First-principles data

ordered Pd2Ge0.5Si0.5 (Pmmn), P = 6 GPa
functional: GGA-PBEsol
D(E) averaged from about 0.4 eV below to about 0.4 eV above EF: 0.436 states/eV per atom

Cd2STe (P3m1), +3% biaxial strain in the (0001) plane
functional: PBE+D4
calculated minimum direct energy gap: 0.180 eV

Hf3TaFe8 (P3m1)
functional: SCAN
magnetic moment: 1.24 Bohr magnetons per atom

NbW2Mo3C6 (P3m1)
functional: revTPSS
D(E) averaged from about 0.4 eV below to about 0.4 eV above EF: 0.284 states/eV per atom

α-GeTe (R3m)
functional: GGA-PBEsol
lattice parameter a: 4.156 Å
lattice constant c: 10.43 Å
D_calc: 6.397 g/cm³
average nearest-neighbor distance ⟨dNN⟩: 2.831 Å
lab value: a = 4.156, c = 10.663 Å (rhombohedral), density = 6.14 g/cm³

ordered WSe1.5Te0.5, 2D slab, in-plane strain: -2%, biaxial
functional: HSE
calculated VBM–CBM gap: 1.94 eV

Bi2In2SeTe5, 2D slab
functional: GGA-PBE
remark: doubtful
conduction band minimum below the vacuum level: 4.53 eV

BaPbSn2O6 (I4mm), using the BaPbTi2O6 cell parameters
functional: GGA-PBEsol
me*: 0.27 mₑ

Ag (C2/m), +1.2% biaxial strain in the (001) plane
functional: LDA
calculated VBM–CBM gap: 0.00 eV
lab value: unstrained Ag (phase not stated): band gap = 0 eV (a metal, no gap)

YGaAl4N6 (Cm)
functional: HSE06@PBE
calculated VBM–CBM gap: 4.05 eV

ordered In0.25Ga0.75Se (P3m1)
functional: LDA
elastic constant C13: 18.09 GPa
elastic constant C33: 44.85 GPa
elastic constant C44: 14.67 GPa
νH: 0.259

Pt5Ni3Ge2Si6 (Pm)
functional: GGA-PBE
lattice parameter a: 5.543 Å
b lattice parameter: 3.537 Å
lattice constant c: 11.88 Å
D_calc: 10.44 g/cm³
average nearest-neighbor distance ⟨dNN⟩: 2.387 Å
lattice angle β of the conventional cell: 90.14 degrees

KSrHfBiO6 (F-43m)
functional: GGA-PBE
lattice parameter a: 8.349 Å
D_calc: 6.963 g/cm³
average nearest-neighbor distance ⟨dNN⟩: 2.248 Å
shortest Sr–neighbor distance in the first coordination shell: 2.952 Å
maximum first-shell bond length around strontium: 2.952 Å

B31 nickel monosilicide, (001) biaxial strain, ε = +1%
functional: GGA-PBE
remark: without LO-TO splitting
maximum zone-center phonon frequency (no LO-TO splitting): 387 1/cm
lab value: NiSi (Pnma): highest zone-centre phonon = 398 cm⁻¹ (film, Raman scattering at room temperature)

Ga2NSb (P3m1)
functional: HSE
calculated VBM–CBM gap: 0.00 eV

Ti3Hf2C2N3 (Imm2), (001) biaxial strain, ε = -1%
functional: GGA-PBEsol
D(E) averaged from about 0.2 eV below to about 0.2 eV above EF: 0.347 states/eV per atom